DFT results

At the BLYP level, Pb₃CdSeTe₃ (No. 38) (remark: doubtful: it relaxed to a cell whose proportions differ from the given one's by over 8%) shows a hole mass (harmonic mean over directions) of 0.317 m_e.

At the optB88-vdW level, Cs2PdH4 (P42/mnm) (+3.6% uniaxial strain along [001]) shows an energy relative to the unstrained cell of 1.260 meV/atom and a uniaxial stress, positive in tension of 0.478 GPa.

According to DFT-PBEsol, Ti₅CN₄ (No. 187) has a volume of 9.7 Å³/atom.

At the DFT-PBEsol level, MgSc₂Ir (No. 123) shows a lowest optical phonon at the zone centre (negative if imaginary) of 120.0 cm⁻¹.

According to DFT-r2SCAN, Si₂CSn (No. 42) (-1.5% biaxial strain in the (010) plane) has a lattice constant a of 3.622 Å, a lattice constant b of 9.034 Å, a lattice constant c of 8.933 Å, a density of 4.247 g/cm³, a mean distance to the nearest neighbour of 1.983 Å and a shortest distance from Sn to its first shell of neighbours of 2.196 Å.

According to DFT-r2SCAN, PtPd₃Mn₄ (No. 139) has a lattice constant a of 4.091 Å, a lattice constant c of 14.19 Å, a density of 10.26 g/cm³, a mean distance to the nearest neighbour of 2.705 Å, a shortest distance from Mn to its first shell of neighbours of 2.705 Å and a longest distance from Mn to its first shell of neighbours of 2.893 Å.

According to DFT-PBEsol, SnPbMg2SeTe3 (Pm) has a shear modulus (Hill average) of 11.02 GPa, a Young's modulus (Hill average) of 29.89 GPa, a Poisson's ratio (Hill average) of 0.356, a longitudinal speed of sound in a polycrystal of 3.033 km/s and a transverse speed of sound in a polycrystal of 1.434 km/s.

At the DFT (LDA) level, GaTeH (No. 2) shows a computed band gap of 0.74 eV.

According to DFT-r2SCAN, B11 TiAu (No. 129) has a volume of 16.8 Å³/atom. As measured, TiAu (Pm-3m) has a volume of 17.23 Å³/atom (diffraction).

According to SevenNet-l3i5 (machine-learned potential), SnSi₃ (No. 160) has a volume of 24.0 Å³/atom.

According to MS0, Cd₂Mg₂STe₂Se (No. 38) has a computed band gap of 1.58 eV.

At the DFT-r2SCAN level, CrGaNb₂O₈ (No. 12) shows a highest zone-centre vibration of the computed cell of 905.6 cm⁻¹ and a largest spin moment on one atom of 2.533 μB.

At the DFT-PBEsol level, Zr₂Ge (No. 129) shows a computed band gap of 0.00 eV.

According to MACE-MPA-0 (machine-learned potential), Hf3C (Immm) has a lowest optical phonon at the zone centre (negative if imaginary) of 91.69 cm⁻¹.

At the PET-OMAD-S+D3(BJ) (machine-learned potential) level, epsilon-indium monoselenide (No. 187) shows a volume of 27.3 Å³/atom.

According to DFT (LDA), Ru₂AlSi (No. 225) (remark: without LO-TO splitting) has a highest zone-center phonon frequency of 360 cm-1.

According to TPSS, strontium hexafluoroplumbate (No. 148) has a formation energy of -2.67 eV/atom.

According to DFT-PBEsol, HgP₂ (No. 33) has a static dielectric constant of 16.0.

According to PBEsol+DMFT, Ti₂MoAu (No. 225) has a largest lasting moment of a d shell in the paramagnet of 0.138 μB, a largest instantaneous moment of a d shell of 1.696 μB and a mass enhancement of the quasiparticles of 1.139.

At the evGW0@PBEsol level, CsLiAuBi (Ama2) shows a computed band gap of 0.61 eV.

At the r²SCAN+SOC level, ZrW₃Ge₂ (No. 107) (remark: doubtful: it includes the strain energy of another functional's geometry) shows a formation energy of -0.03 eV/atom.

At the DFT-r2SCAN level, gallium antimonate (No. 13) shows a volume of 10.6 Å³/atom.

At the DFT-PBEsol level, pyrochlore Lu₂Zr₂O₇ shows a computed band gap of 2.20 eV.

At the DFT-r2SCAN level, HfGe₂TiO₈ (No. 35) shows a volume of 10.4 Å³/atom.

According to HISS, Zr₂AgAuZn₂ (No. 187) (at 2.5 GPa) has a lowest optical phonon at the zone centre (negative if imaginary) of 87.79 cm⁻¹.

At the PBEsol+D3(BJ) level, InAlO3 (R3m) (+1.5% uniaxial strain along [11-20], other dimensions held) shows an energy relative to the unstrained cell of 2.214 meV/atom and a uniaxial stress, positive in tension of 4.241 GPa.

According to DFT-PBEsol, MgZr₂Rh (No. 99) (+0.5% uniaxial strain along [110]) has a lowest optical phonon at the zone centre (negative if imaginary) of 127.0 cm⁻¹.

According to DFT-r2SCAN, Sc₃Ni₂Zn (No. 123) (+1.2% biaxial strain in the (100) plane) (remark: without LO-TO splitting) has a highest zone-center phonon frequency of 264 cm-1.

At the DFT-HSE06 level, GaAl₃BAs₅ (No. 160) (-1.5% biaxial strain in the (0001) plane) shows a volume of 20.6 Å³/atom.

According to DFT-PBEsol, HfTi₄ZrN₆ (No. 123) has a formation energy of -1.87 eV/atom.

At the TASK level, GaAl3N4 (P3m1) (+0.75% uniaxial strain along [0001]) shows a computed smallest direct gap of 4.662 eV. When Al0.75Ga0.25N (alloy, wurtzite, P63mc) is measured, the band gap is 5.25 eV (film, 300 K, deep-UV photoluminescence).

At the DFT-HSE06 level, β-cristobalite silica (No. 122) (+4.5% biaxial strain in the (100) plane) (remark: doubtful) shows a computed smallest direct gap of 6.986 eV, an energy relative to the unstrained cell of 19.63 meV/atom and a mean in-plane stress, positive in tension of 5.083 GPa. In experiments on unstrained SiO2 (P42/mnm), the optical gap is 8.75 eV (single crystal, 290 K, optical absorption threshold).